Computed values

Q: What does rVV10 give for Pb5SnS5Te in P3m1 (-3% biaxial strain in the (11-20) plane, other dimensions held) (remark: without LO-TO splitting)?
A: The highest Γ-point phonon frequency is 241 1/cm.

Task: estimate the mBJ result for Au2CdSiTe4 in I-42m, No. 121.
Answer: calculated bandgap 0.19 eV

Task: estimate the r²SCAN+D3(BJ) result for AuS2Cl in C2221, No. 20 (remark: doubtful).
Answer: directionally averaged hole effective mass (harmonic mean) 0.779 m0

Task: estimate the HSE06 hybrid DFT result for KScIn2Br6 in R3.
Answer: calculated minimum direct energy gap 3.699 eV, G_Hill 3.14 GPa, aggregate Young's modulus Y (VRH) 8.67 GPa, elastic stiffness constant C11 19.38 GPa, elastic stiffness constant C12 14.86 GPa and elastic stiffness constant C13 9.04 GPa

Q: What does DFT (PBEsol) give for LaAg2ZnIn in Cmcm, No. 63?
A: The ρ is 8.045 g/cm³, the average nearest-neighbour interatomic distance is 2.705 Å, the cell parameter a is 6.713 Å, the unit cell dimension b is 9.829 Å, the c lattice constant is 6.692 Å and the average nearest-neighbor distance around Zn (CN = 5) is 2.553 Å.

Task: estimate the PET-MAD-S 1.6 (machine-learned potential) result for IrZn6 in Fm-3m, No. 225.
Answer: cell volume per atom 14.9 A^3/atom

Q: What does DFT-LDA give for FeIr3 in P4/mmm?
A: The cell volume per atom is 13.1 A^3/atom.

Task: estimate the DFT-LDA result for BeHF in I212121 (remark: doubtful: it includes the strain energy of another functional's geometry).
Answer: energy of mixing ΔE_mix (reference states: BeH2 and BeF2, both in space group I-42d) 50.64 meV per atom

Q: What does TPSS give for PbSe2 in I4/mcm, No. 140?
A: The E_f is -0.39 eV/atom.

Q: What does PBEsol0 give for CaZrO3 in R3c (remark: without LO-TO splitting)?
A: The highest Γ-point phonon frequency is 796 1/cm.

Q: What does r2SCAN meta-GGA give for KLaSn2O6 in C2/m?
A: The E_f is -2.20 eV/atom.

Q: What does HSE06 hybrid DFT give for Cu4TiTe2S2 in Fmm2?
A: The calculated bandgap is 1.54 eV.

Task: estimate the PBE0-1/3 result for BaMgO2 in Pnma, No. 62.
Answer: calculated minimum direct energy gap 6.352 eV

Task: estimate the MACE-MPA-0 (machine-learned potential) result for TlScF6 in R-3, No. 148 (at 10 GPa) (remark: without LO-TO splitting).
Answer: highest Γ-point phonon frequency 586 1/cm

Task: estimate the HSE06 hybrid DFT result for LiFeZr2O6 in R3, No. 146.
Answer: E_f -2.81 eV/atom

Task: estimate the DFT (PBEsol) result for HfNiSi4 in R-3m.
Answer: cell volume per atom 15.2 A^3/atom

In experiments on SiO2 (P3221), the volume is 12.58 Å³/atom (diffraction).
Q: What does DFT-LDA give for α-quartz SiO2 in P3221, No. 154?
A: The cell volume per atom is 12.3 A^3/atom.

Q: What does HSE06 hybrid DFT give for Mg2HgZn5Se8 in P3m1, No. 156 (+3% uniaxial strain along [11-20])?
A: The calculated bandgap is 1.44 eV.

Task: estimate the r2SCAN meta-GGA result for Ni5Ag in P4/mmm, No. 123 (remark: without LO-TO splitting).
Answer: highest Γ-point phonon frequency 286 1/cm

Task: estimate the r2SCAN meta-GGA result for In2AlGaP3As in Cm, No. 8 (remark: without LO-TO splitting).
Answer: highest Γ-point phonon frequency 398 1/cm

Q: What does WC give for TaNbCo2SiGe in I-4, No. 82 (remark: doubtful)?
A: The directionally averaged hole effective mass (harmonic mean) is 0.604 m0.

Task: estimate the r2SCAN meta-GGA result for ZrSn6 in Fm-3m.
Answer: cell volume per atom 26.7 A^3/atom

Q: What does DFT (PBEsol) give for Sn3Ge2Si in I-4m2, No. 119?
A: The compression modulus is 55 GPa.

Q: What does HSEsol give for Sr2MnCdO2Se2 in Cm (on the lattice of Sr2MnZnO2Se2)?
A: The calculated bandgap is 2.69 eV.